Crystal  Symmetry  Case  Functional  Remark  Result  experimental value
orthorhombic Hf3N2O3  Cmcm  +2.25% uniaxial strain along [001]  PBE  -  electron effective mass 0.90 electron masses  -
HfTiO4  I-4m2  -  PBEsol  without LO-TO splitting  highest zone-center phonon 684 cm⁻¹  -
trigonal TlAuAsCl  P3m1  at 3 GPa  rev-vdW-DF2  -  change in volume -11.06 %  -
monoclinic SnHfGe2O8  Cm  -  MACE-MPA-0 (machine-learned potential)  -  shear modulus (Hill average) 59.66 GPa; Young's modulus (Hill average) 158.3 GPa; Poisson's ratio (Hill average) 0.327; longitudinal speed of sound in a polycrystal 6.069 km/s; transverse speed of sound in a polycrystal 3.076 km/s; elastic Debye temperature 442.1 K  -
monoclinic NbHfNO3  P2_1  -1.5% biaxial strain in the (001) plane  PBEsol  -  volume 11 Å³ per atom  -
perovskite ZrBaS3  -  +2% biaxial strain in the (100) plane  r2SCAN  -  volume 25 Å³ per atom  -
trigonal CdPbSe2  P3m1  -  PET-OMAD-S (machine-learned potential)  -  formation energy -0.4 eV per atom  -
Pb2ScSbO6  Amm2  -  SevenNet-l3i5+D3(BJ) (machine-learned potential)  without LO-TO splitting  highest zone-center phonon 707 cm⁻¹  -
rhombohedral HfZrCN  R3m  -  PET-MAD-S 1.6 (machine-learned potential)  -  volume 12 Å³ per atom  -
CuSn5O6  -  sheet  PBEsol  -  density of states within about 0.2 eV of the Fermi level 0.070 states/eV per atom  -
ε-FeSi-type NiSi  -  +2.4% uniaxial strain along [111]  PBEsol  -  lattice constant a 4.482 Å; density 6.407 g/cm³; mean distance to the nearest neighbour 2.348 Å; shortest distance from Si to its first shell of neighbours 2.337 Å; longest distance from Si to its first shell of neighbours 2.444 Å; mean transverse strain -0.773 %  unstrained NiSi (Pnma): density 5.92 g/cm³
full-Heusler GaZrCo2  Fm-3m  -  PBEsol  -  volume 13 Å³ per atom  -
monoclinic ZrSi3C2Ge2  Pm  -  SevenNet-l3i5 (machine-learned potential)  -  formation energy 0.0 eV per atom  -
tetragonal GaSc2YN4  I-4m2  -  PBE  -  hole mass (harmonic mean over directions) 0.289 m_e  -
tetragonal MoTiN  I4_1md  +1.2% uniaxial strain along [100]  SCAN  -  density of states within about 0.2 eV of the Fermi level 0.753 states/eV per atom  -
NdNiAs  P63/mmc  -  PBE  -  lattice constant a 4.125 Å; lattice constant c 16.13 Å  -
monoclinic HfO2  P2_1/c  -  PBE0@PBE  -  theoretical band gap 6.6 eV  band gap 5.7 eV (monoclinic)
trigonal GaScAu2S4  P-3m1  -  PBE  -  lowest optical phonon at the zone centre (negative if imaginary) 24.02 cm⁻¹  -
CoSb6Te2  P-62m  at 3 GPa  r²SCAN+SOC  -  theoretical band gap 0.0 eV  -
24R-SiC  R3m  +1.6% biaxial strain in the (10-10) plane  GFN1-xTB (tight binding)  -  theoretical smallest direct gap 2.809 eV  unstrained SiC (3C, F-43m): smallest direct gap 6.0 eV (298 K)
tetragonal SiSe2  I-42d  -  PBE  -  theoretical smallest direct gap 2.518 eV  -
hexagonal ordered Ge1.5Si1.5N4  P-6  -2% biaxial strain in the (0001) plane  HSE06@PBE  -  theoretical smallest direct gap 5.026 eV  -
tetragonal ordered Hf0.25Zr0.75O2  I-42m  -  MACE-MPA-0 (machine-learned potential)  -  volume 12 Å³ per atom  -
trigonal NbSiC2  P3m1  -  PET-OMat-S (machine-learned potential)  -  elastic constant C44 24.09 GPa; Poisson's ratio (Hill average) 0.357; longitudinal speed of sound in a polycrystal 7.407 km/s; transverse speed of sound in a polycrystal 3.495 km/s; elastic Debye temperature 505.3 K  -
rhombohedral CrCuS2  R3m  -1% biaxial strain in the (0001) plane  LDA  -  largest spin moment on one atom 2.722 μB  unstrained CrCuS2 (R3m): ordered moment 2.37 μB (for Cr, by neutron diffraction)
8H-ZnS  P63mc  -  RPBE+D3  -  hole mass (harmonic mean over directions) 0.419 m_e  ZnS (phase not stated): hole mass 0.59 m_e
monoclinic ZrCu  Cm  -  PBE  -  shortest distance from Cu to its first shell of neighbours 2.563 Å; longest distance from Cu to its first shell of neighbours 3.268 Å  -
orthorhombic MnLa3O6  Cmc2_1  -  PBE+U  -  largest spin moment on one atom 3.800 μB  -
cubic PdCo  Fd-3m  -  PBEsol  -  density of states within about 0.4 eV of the Fermi level 1.216 states/eV per atom; spin polarisation near the Fermi level -72.20 %; largest spin moment on one atom 1.978 μB  PdCo (phase not stated): ordered moment 1.97 μB (for Co, neutron diffraction)
MnCl2  -  two-dimensional crystal  PBE  -  electron affinity 4.6 eV  -
CoNi2B3  C2/m  -  PET-OMat-S (machine-learned potential)  -  formation energy -0.3 eV per atom  -
hexagonal Ga2InP3  P6_3mc  -  GFN1-xTB (tight binding)  -  shear modulus (Hill average) 35.04 GPa; Young's modulus (Hill average) 90.50 GPa; elastic constant C11 119.6 GPa; elastic constant C12 49.98 GPa; elastic constant C13 39.91 GPa; elastic constant C33 153.8 GPa  -